1. Sc3PdAl3Si2 (scandium palladium aluminum silicide) (#189): MACE-MPA-0 (machine-learned potential) G_VRH 64.18 GPa, E_VRH 159.3 GPa, elastic stiffness constant C11 169.0 GPa, elastic stiffness constant C12 58.31 GPa, elastic stiffness constant C13 71.55 GPa, elastic stiffness constant C33 184.2 GPa
2. MgCaZn3O5 (magnesium calcium zinc oxide) (#44): rVV10 enthalpy of formation -2.1 eV atom⁻¹
3. Mg3AuGa3Ge2 (P-62m): DFT-HSE06 enthalpy of formation -0.2 eV atom⁻¹
4. Ti3Au2Ga (P4/mmm): DFT-HSE06 mean atomic volume 16 Å³/atom
5. Ru-Sn compound RuSn2 (#140): DFT-r2SCAN mean atomic volume 20 Å³/atom [expt.: volume 19.37 Å³/atom (diffraction)]
6. NbCu4 (I4/m): DFT-HSE06 lowest zone-centre optic mode frequency (negative when imaginary) 131.6 cm^-1
7. LaTeF (#194): DFT-r2SCAN electron band mass 0.34 m_0
8. CsScCdBr6 (cesium scandium cadmium bromide) (#149), on the lattice of CsScCdCl6: DFT-r2SCAN lowest zone-centre optic mode frequency (negative when imaginary) 28.19 cm^-1, mean high-frequency relative permittivity 3.289, isotropically averaged refractive index n(λ → ∞) 1.813, double refraction (n_e − n_o) -0.120